crystal  symmetry  system  functional  result  experiment
C2H7N3O2  P-1  +2.4% biaxial strain in the (010) plane  HSE06+D3  a-axis length 4.367 Å; lattice parameter b 6.142 Å; lattice parameter c 8.695 Å; density 1.563 g/cm3; mean nearest-neighbour (NN) spacing 1.125 Å; shortest C–neighbor distance in the first coordination shell 1.088 Å  C2H7N3O2 (P-1): a = 4.345, b = 6.295, c = 8.543 Å (single crystal, 293 K, single-crystal X-ray diffraction, on the paper's own axes)
monoclinic Ta$_5$Pt  C2/m  -  DFT (r2SCAN)  a-axis length 10.24 Å; lattice parameter b 3.375 Å; lattice parameter c 6.399 Å; density 17.44 g/cm3; mean nearest-neighbour (NN) spacing 2.821 Å; lattice parameter β (conventional cell) 108.8 °  -